Calculated properties

| formula | symmetry | system | functional | result | measured |
|---|---|---|---|---|---|
| ordered Mg0.4Hg0.2Zn0.4Te | R3m | - | r²SCAN+D4 | electron effective mass 0.11 m0 | - |
| yttrium disilicide | P6/mmm | +3.6% uniaxial strain along [1-100] | DFT-LDA | cell volume per atom 18 Å³/atom | unstrained YSi2 (P6/mmm): volume = 17.71 Å³/atom (diffraction) |
| AgAuPdCa | I-4m2 | - | hybrid DFT (HSE06) | calculated bandgap 0.0 eV | - |
| ordered Cs0.5Rb0.5Na2CuS2 | Cmmm | - | DFT-LDA | cell volume per atom 26 Å³/atom | - |